First-principles data

[r²SCAN] BaSrSbVO6 in F-43m: computed band gap = 0.00 eV
[r2SCAN+D4] Ga2TeSe in P-3m1, sheet, 2 layers: computed band gap = 1.29 eV; vs expt.: GaTe0.5Se0.5 (alloy, monoclinic, C2/m): band gap 1.8 eV (nanostructure, photoluminescence)